Q: What does rev-vdW-DF2 give for SO₂ in P2₁ (at 1.5 GPa)?
A: The volume is 16 A^3/atom.
Experimentally, SO2 (Aea2) at ambient pressure has a volume of 18.45 Å³/atom (143 K, diffraction).

Q: What does HISS give for ZrHfSe₂Te₂ in P2/m (+1.5% uniaxial strain along [100])?
A: The theoretical min. direct gap is 0.487 eV.

Q: What does PET-MAD-S 1.6+D3(BJ) (machine-learned potential) give for Sn₃GeS₄Se₄ in P2/m?
A: The arithmetic mean of the Voigt and Reuss shear moduli is 18.82 GPa, the modulus of elasticity (Hill average) is 48.19 GPa and the ν (Hill average) is 0.281.

Task: estimate the SCAN result for GaBP₂ in P3m1 (+0.8% biaxial strain in the (11-20) plane).
Answer: theoretical min. direct gap 0.824 eV

Task: estimate the r²SCAN result for MgCd₂Zn₄Te₇ in R3m (at 1 GPa).
Answer: theoretical min. direct gap 1.413 eV

Q: What does r2SCAN+rVV10 give for Ba₂BiBr in R3̄m?
A: The m_e* is 0.39 mₑ.

Q: What does PET-OMat-S (machine-learned potential) give for Ta₂InSe₂S₂ in Cm?
A: The arithmetic mean of the Voigt and Reuss shear moduli is 18.23 GPa, the modulus of elasticity (Hill average) is 47.48 GPa, the Γ-point frequency of the computational cell's topmost phonon branch is 346.2 1/cm, the energy relative to the Imm2 ordering is 3.899 meV atom⁻¹, the ν (Hill average) is 0.302 and the isotropic aggregate V_P is 3.035 km s⁻¹.

Q: What does PBEsol give for marcasite FeS₂ in Pnnm (+1.2% uniaxial strain along [010])?
A: The volume is 13 A^3/atom.
When unstrained FeS2 (Pnnm) is measured, the volume is 13.61 Å³/atom (diffraction).

Q: What does optB86b-vdW give for HfPdAgAl in P4̄2m?
A: The mean density of states in a window of roughly ±0.4 eV centred on E_F is 0.408 states/eV per atom.

Q: What does HISS+SOC give for PbCd₂SSe₂ in Imm2?
A: The volume is 31 A^3/atom.

Q: What does PET-OMat-S (machine-learned potential) give for HfCoGa2 in Cmcm (-1% biaxial strain in the (100) plane)?
A: The volume is 15 A^3/atom.
In the lab, unstrained HfCoGa2 (I4mm) shows a volume of 15.17 Å³/atom (diffraction).

Task: estimate the HSE06 result for MnAu3Ga in P21/m (spins alternating (010) planes).
Answer: volume 17 A^3/atom

Q: What does r2SCAN+D3(BJ) give for Nb₅Te₂ in I4/mmm (+2% biaxial strain in the (001) plane, other dimensions held)?
A: The nearest-neighbor distance averaged over all atoms is 2.897 Å, the shortest bond length from Te to its first coordination sphere is 2.879 Å and the first-shell Te bond distance (max.) is 3.509 Å.

Task: estimate the HSE06+D3(BJ) result for C₅₄H₅₈Ge₂ in P1̄ (remark: doubtful: it includes the strain energy of another functional's geometry).
Answer: E_form 0.0 eV per atom

Q: What does r2SCAN+rVV10 give for MoTiTe₄ in P2/m (remark: doubtful: a missing or small moment may come from starting with too little spin, or none)?
A: The E_form is -0.4 eV per atom.

Task: estimate the PET-OMat-S (machine-learned potential) result for AlGa₃AsSb₃ in P3m1.
Answer: volume 29 A^3/atom

Q: What does SOGGA11 give for WCoPt₂ in I4/mmm (spins alternating (101) planes) (remark: doubtful: the average over energy may be far from the value at the Fermi level itself, and can even change the other way)?
A: The mean density of states in a window of roughly ±0.4 eV centred on E_F is 1.092 states/eV per atom.

Q: What does r²SCAN give for Mn6Ga2C in Fm-3m?
A: The net magnetization is 1.8 Bohr magnetons per atom.

Task: estimate the PBEsol result for Ce₃FeSn in Pm3̄m.
Answer: net magnetization 0.2 Bohr magnetons per atom

Task: estimate the RS-DDH result for M'-LuTaO₄ in P2/c (+1.5% biaxial strain in the (010) plane).
Answer: theoretical min. direct gap 6.327 eV and median photon energy of the optical transitions 10.93 eV

Q: What does r²SCAN give for anticotunnite Mg₂Si (+0.8% uniaxial strain along [001])?
A: The first-shell Si bond distance (max.) is 3.076 Å and the mean strain normal to the load axis is -0.163 %.

Task: estimate the SevenNet-l3i5 (machine-learned potential) result for MnRu₂Co in I4/mmm (remark: not the ground state).
Answer: C44 137.8 GPa, ν (Hill average) 0.325, isotropic aggregate V_P 5.758 km s⁻¹, shear sound speed (polycrystalline) 2.933 km s⁻¹ and elastic Debye temperature θ_D 421.2 K

Q: What does vdW-DF-cx give for Y2CI2 in P-3m1?
A: The theoretical band gap is 0.3 eV.

Task: estimate the r²SCAN result for RuInO₄ in P2₁/c (+1.5% biaxial strain in the (001) plane).
Answer: volume 12 A^3/atom

Q: What does PBEsol give for RaSrCaFeO₆ in F4̄3m (remark: without LO-TO splitting)?
A: The highest Γ-point phonon frequency is 707 1/cm.

Q: What does HSE06 give for K₆AsBi in P6̄m2 (+0.5% biaxial strain in the (10-10) plane)?
A: The theoretical min. direct gap is 0.519 eV, the total energy per atom referenced to zero strain is 0.114 meV atom⁻¹ and the mean in-plane stress σ_∥ (positive = tensile) is 0.121 GPa.

Q: What does CAM-B3LYP give for C₃H₁₂InN in R3m?
A: The theoretical band gap is 8.6 eV.

Task: estimate the r²SCAN result for Ti₆NbAl₅ in P2/m.
Answer: E_form -0.4 eV per atom

Task: estimate the SevenNet-0 (machine-learned potential) result for ordered Mg₀.₄Hg₀.₆Te in I4̄m2 (+1.6% biaxial strain in the (001) plane).
Answer: total energy per atom referenced to zero strain 1.772 meV atom⁻¹ and mean in-plane stress σ_∥ (positive = tensile) 0.482 GPa

Q: What does OFR2 give for Sc₃RuGa₃Ge₂ in P6̄2m?
A: The mean density of states in a window of roughly ±0.2 eV centred on E_F is 0.266 states/eV per atom.

Q: What does HSE12 give for Cr₂AuN in Pmmn (remark: not the ground state; doubtful)?
A: The theoretical band gap is 0.0 eV.

Q: What does HSE12s give for LiCu₃ in Pm3̄m (remark: doubtful: the k-mesh, or the interpolation on it, may be too coarse)?
A: The mean density of states in a window of roughly ±0.2 eV centred on E_F is 0.284 states/eV per atom and the Fermi velocity averaged over the Fermi surface is 10.23 10⁵ m/s.